According to DFT (r2SCAN), a Li-for-Cu substitution (Li(Cu)) (site 5 of 5) in AgCu₇ (P2/m, #10) (1 out of 28) has a ΔE_sub of -0.22 eV.
At the DFT (r2SCAN) level, CoFe₂Mn (P6̄m2, #187) shows a D(E) averaged from about 0.2 eV below to about 0.2 eV above E_F of 1.072 states/eV per atom, a ⟨v_F⟩ of 2.686 10⁵ m/s, a spin polarization near the Fermi level of -72.38 % and a largest single-site spin moment (m_max) of 3.545 μ_B.
At the hybrid DFT (HSE06) level, an Ag-for-Cu substitution (Ag(Cu)) (site 3 of 5) in Cu₅Pt₇ (P4mm, #99) (20% Ag-doped) shows a D(E) averaged from about 0.4 eV below to about 0.4 eV above E_F of 0.569 states/eV per atom.
At the DFT (r2SCAN) level, LaNi4Si (Cmmm) shows a D(E) averaged from about 0.4 eV below to about 0.4 eV above E_F of 0.587 states/eV per atom.
In the lab, bulk Sb2SeTe2 (R-3m) shows a band gap of 0.34 eV (296 K, optical transmission). According to DFT (LDA), a sheet of Sb₂SeTe₂ (P1̄, #2) (1 monolayer) has a calculated band gap of 0.57 eV.
According to PET-OMAD-S (machine-learned potential), ordered Si₀.₂₅Ge₀.₇₅O₂ (P4̄, #81) has a volume per atom of 15.8 A^3/atom.
According to DFT (LDA), MgCd2Hg2S5 (I-4m2) has an electron effective mass m* of 0.09 m0.
According to rev-vdW-DF2, the (010) face of Ca₅SrZn₆ (Cmmm, #65) (7.8 Å thick layer) has a calculated band gap of 0.00 eV.
At the HISS+SOC level, the (010) face of Bi₃ScSe₆ (P2₁/m, #11) (4.0 Å thick layer) shows a calculated band gap of 1.63 eV.
At the DFT-PBEsol level, Sb substituting for Ni in BaH2Ni3V2O10 (R-3m) (1 in 6) (remark: not the ground state) shows a mean dopant–neighbour distance over the 6 closest atoms of 2.037 Å and a change in average atomic volume of 4.231 %.
According to HISS, C₄MoTi₂V (R3m, #160) has a D(E) averaged from about 0.4 eV below to about 0.4 eV above E_F of 0.327 states/eV per atom.
At the HSE06+D3(BJ) level, NbS₃SeW (P3m1, #156) shows a D(E) averaged from about 0.4 eV below to about 0.4 eV above E_F of 0.306 states/eV per atom.
According to DFT (LDA), a neutral Al-on-As antisite (next to 6 In) in In3AlAs4 (R-3m) (32-atom cell) has a D(E) averaged from about 0.4 eV below to about 0.4 eV above E_F of 0.439 states/eV per atom.
At the DFT (r2SCAN) level, the (112̄0) face of BaPtSiSr (R3m, #160) (8.5 Å thick layer) shows an average distance from each atom to its closest neighbor of 2.756 Å, a vertical distance between the film's topmost and bottommost nuclei of 7.027 Å and a smallest interatomic separation of 2.358 Å.
According to HISS, the (100) surface of Y2InSn2 (P4/mbm) (7.7 Å film) has a calculated band gap of 0.00 eV.
At the AK13 level, a Zn-for-Cr substitution (Zn(Cr)) in Cr₃InMg₂S₈ (R3̄m, #166) (1 out of 6) (remark: not the ground state) shows a net spin magnetisation per cell of 14 μ_B and a largest single-site spin moment (m_max) of 3.170 μ_B.